Calculations on Ru3Co6Ag5 (P3m1, #156) with DFT (PBEsol) yield a mean atomic volume of 13.3 Å^3/atom. With GFN1-xTB (tight binding), we obtain for B1 InN a mean atomic volume of 14.4 Å^3/atom. When InN (P63mc) is measured, the volume is 15.39 Å³/atom (diffraction). With DFT (PBE), we obtain for LuV2Co2B (Cmm2) a mean atomic volume of 13.2 Å^3/atom. With r2SCAN meta-GGA, we obtain for Zr2Fe3Ge (P63/mmc) (-1.2% biaxial strain in the (0001) plane) (remark: doubtful) a mean atomic volume of 14.8 Å^3/atom. Calculations on Fe2Ni (I4/mmm, #139) (initial space group Fmmm, No. 69) with WC yield a mean atomic volume of 11.0 Å^3/atom. With DFT (PBEsol), we obtain for MnSe (Fm-3m, #225) a mean atomic volume of 19.0 Å^3/atom. Experiment gives MnSe (P63mc) a volume of 24.70 Å³/atom (diffraction). With DFT-LDA, we obtain for Ba2InSbSe5 (Cmc21) (+3% biaxial strain in the (001) plane) a mean atomic volume of 29.4 Å^3/atom. In the lab, unstrained Ba2InSbSe5 (Cmc21) shows a volume of 29.56 Å³/atom (153 K, diffraction). With PET-OMat-S (machine-learned potential), we obtain for TaPtNi2Si4 (Pm, #6) a mean atomic volume of 14.3 Å^3/atom. With PET-MAD-S 1.6 (machine-learned potential), we obtain for TaWMoN3 (P3m1, #156) (ε_biax = -1% in the (0001) plane) a mean atomic volume of 10.2 Å^3/atom. With SevenNet-l3i5+D3(BJ) (machine-learned potential), we obtain for BaGaBO3F2 (P63/m, #176) a mean atomic volume of 12.7 Å^3/atom. Experiment gives it a volume of 12.54 Å³/atom (diffraction). Calculations on PbHgSSe (P4/mmm, #123) with r2SCAN meta-GGA yield a mean atomic volume of 25.2 Å^3/atom. With PET-OMat-S (machine-learned potential), we obtain for rock-salt LaS (ε_biax = +2% in the (001) plane) a mean atomic volume of 26.3 Å^3/atom. Experimentally, unstrained LaS (Fm-3m) has a volume of 25.08 Å³/atom (diffraction).